Computed values

compound; symmetry; theory; volume [Å³/atom]; experiment
GaP (gallium phosphide); -; GFN1-xTB (tight binding); 22.5; volume 20.24 Å³/atom (diffraction)
CaGe2 (calcium digermanide); P-3m1; DFT-PBEsol; 22.5; -
layered LiCoO2; R-3m; PBEsol+U; 7.8; volume 8.06 Å³/atom (diffraction)
rock salt strontium telluride; Fm-3m; DFT-PBE; 37.9; -